| compound | space group | system | theory | remark | result | experiment |
|---|---|---|---|---|---|---|
| La2GaAl2Ge | P-6m2 | - | PET-MAD-S 1.6 (machine-learned potential) | - | mean atomic volume 24.0 Å³/atom | - |
| Zr4S6SeTe | P3m1 | - | hybrid DFT (HSE06) | doubtful: it includes the strain energy of another functional's geometry | E_f -1.61 eV/atom | - |
| Al4Co4NbTaTi2 | Cm | -3% biaxial strain in the (001) plane | DFT (r2SCAN) | - | maximum distance from Ta to its first-shell neighbors 3.016 Å; out-of-plane strain normal to (001) 3.583 % | - |
| TaZr5Ge4 | P4/m | -1% biaxial strain in the (001) plane | DFT (PBEsol) | doubtful: the k-mesh, or the interpolation on it, may be too coarse | DOS near E_F (about ±0.2 eV) 0.654 states/eV per atom | - |
| TiZrO4 | P-421m | - | DFT-LDA | - | mean atomic volume 11.2 Å³/atom | - |
| PbPdS | Pca21 | - | DFT (r2SCAN) | - | E_f -0.42 eV/atom | - |
| AlLuLa2O6 | I4/m | - | hybrid DFT (HSE06) | - | a 5.626 Å; c lattice constant 7.993 Å; crystallographic density D_x 7.559 g/cm3; mean distance to the closest neighbouring atom 2.043 Å | - |
| Pt6Zn3Al2Ga | Cmmm | - | DFT (r2SCAN) | - | mean atomic volume 14.3 Å³/atom | - |
| TiW2Al6 | C222 | - | DFT-LDA | - | calculated VBM–CBM gap 0.00 eV | - |
| Ag4Cu4Rh | I4/mmm | - | optB88-vdW | - | DOS near E_F (about ±0.2 eV) 0.372 states/eV per atom | - |
| Cu6InSn | P-6m2 | - | PET-OMAD-S (machine-learned potential) | - | E_f -0.02 eV/atom | - |
| GaInNa2Se4 | Amm2 | - | DFT (r2SCAN) | doubtful | hole effective mass m_h* harmonically averaged over directions 1.339 mₑ | - |
| Rb2Ge3Te5 | C2/m | - | HISS | - | mean atomic volume 36.2 Å³/atom | - |
| SnAu2La | R-3m | on the lattice of UAu2Sn | DFT (PBEsol) | - | mean distance to the closest neighbouring atom 2.998 Å; average nearest-neighbor distance at the 8-coordinate La site 3.007 Å | - |
| AgNi7 | Fmm2 | - | PET-OMat-S (machine-learned potential) | - | Voigt–Reuss–Hill shear modulus 65.15 GPa; aggregate Young's modulus Y (VRH) 174.6 GPa; Poisson's ratio (Voigt–Reuss–Hill average) 0.340; polycrystalline longitudinal sound velocity 5.391 km s⁻¹; polycrystalline transverse sound velocity 2.655 km s⁻¹; elastic Debye temperature θ_D 391.5 K | - |
| AgCr6Se8 | R-3 | - | PET-OMat-S (machine-learned potential) | - | E_f -0.38 eV/atom | - |
| GaRu2W | P4/mmm | - | DFT (PBEsol) | - | elastic stiffness coefficient c13 244.4 GPa; elastic stiffness coefficient c33 345.3 GPa; elastic stiffness coefficient c44 157.4 GPa; Poisson's ratio (Voigt–Reuss–Hill average) 0.319; polycrystalline longitudinal sound velocity 5.642 km s⁻¹; polycrystalline transverse sound velocity 2.908 km s⁻¹ | - |
| ScYCs2Te4 | P-3m1 | - | hybrid DFT (HSE06) | - | calculated minimum direct band gap 2.463 eV; Voigt–Reuss–Hill shear modulus 17.25 GPa; aggregate Young's modulus Y (VRH) 43.25 GPa; elastic stiffness coefficient c11 49.97 GPa; elastic stiffness coefficient c12 18.18 GPa; elastic stiffness coefficient c13 17.68 GPa | - |
| PdPtLa2 | Pmc21 | - | DFT (PBEsol) | - | E_f -0.95 eV/atom | - |
| COTe | R3m | at 0.5 GPa | HISS | - | calculated minimum direct band gap 4.221 eV; hole effective mass m_h* harmonically averaged over directions 1.336 mₑ | - |
| TiN | P63/mmc | - | DFT (r2SCAN) | - | mean atomic volume 9.9 Å³/atom | TiN (Fm-3m): volume 9.49 Å³/atom (diffraction) |
| AlFeCr | I4mm | - | DFT (PBEsol) | - | calculated VBM–CBM gap 0.00 eV | - |
| MoCo2Al3 | P4/mmm | - | SCAN | - | DOS near E_F (about ±0.2 eV) 0.565 states/eV per atom | - |
| BiCuS2 | I-42d | on the lattice of CuInS2 | DFT (r2SCAN) | doubtful: the gap is so narrow that the bands may be crossed or inverted | calculated VBM–CBM gap 0.05 eV | unstrained BiCuS2 (Pnma): band gap 1.65 eV (approximate value) |
| ReSnSSe3 | Pm | - | r²SCAN+rVV10 | - | net spin moment 0.27 μB per atom | - |
| Co4MoNb5 | P4/mmm | - | DFT (r2SCAN) | - | DOS near E_F (about ±0.2 eV) 1.060 states/eV per atom | - |
| GaIn6Sb7 | R3 | - | MACE-MPA-0 (machine-learned potential) | - | mean atomic volume 35.1 Å³/atom | - |
| C14H24N2NiO15P4 | C2/c | +2% biaxial strain in the (001) plane | N12-SX | - | calculated VBM–CBM gap 4.02 eV | - |
| TaLa2LiO6 | P21/c | at 12 GPa | vdW-DF-C09 | - | effective mass of electrons 1.71 mₑ | - |
| In2NaBr3 | Immm | - | hybrid DFT (HSE06) | - | crystallographic density D_x 4.007 g/cm3; mean distance to the closest neighbouring atom 3.123 Å; a 4.436 Å; cell parameter along the b axis 6.482 Å; c lattice constant 14.19 Å; average nearest-neighbor distance at the 6-coordinate Br site 3.250 Å | - |
| Ga5In3As8 | R3m | R3m order with 12% unlike pairs | mBEEF | doubtful: it includes the strain energy of another functional's geometry | ΔE relative to the R3m ordered structure (38% unlike pairs) -0.559 meV/atom | - |
| InAlMn2 | P4/mmm | - | DFT (PBEsol) | - | elastic stiffness coefficient c12 94.38 GPa; elastic stiffness coefficient c13 96.50 GPa; elastic stiffness coefficient c33 146.1 GPa; elastic stiffness coefficient c44 98.09 GPa; maximum site-projected spin moment 2.621 μ_B; Poisson's ratio (Voigt–Reuss–Hill average) 0.260 | - |